DFT results

Calculations on TiC (titanium carbide) (P6$_3$/mmc, No. 194) with RPBE yield a C$_{33}$ of 487.6 GPa and a C$_{44}$ of 141.5 GPa.

Calculations on GeSSe (P-3m1, No. 164) with PBE+D3(BJ) yield a C$_{33}$ of 33.97 GPa, a C$_{44}$ of 10.59 GPa and a Hill-averaged Poisson ratio of 0.275.

Calculations on chalcopyrite LiInSe2 (I-42d) with DFT (PBEsol) yield a C$_{33}$ of 48.73 GPa, a C$_{44}$ of 17.81 GPa, a Hill-averaged Poisson ratio of 0.324, a speed of sound (longitudinal, polycrystalline) of 3.298 km s⁻¹, a transverse elastic wave velocity in the polycrystal of 1.683 km s⁻¹ and an elastic-constant Debye temperature T$_D$ of 189.0 K. Experiment gives LiInSe2 (Pna21) a Debye temperature of 265 K (calorimetric, adiabatic microcalorimetry from 2 K).

With DFT (PBEsol), we obtain for wurtzite ZnTe (P63mc) a C$_{33}$ of 101.8 GPa and a C$_{44}$ of 19.69 GPa.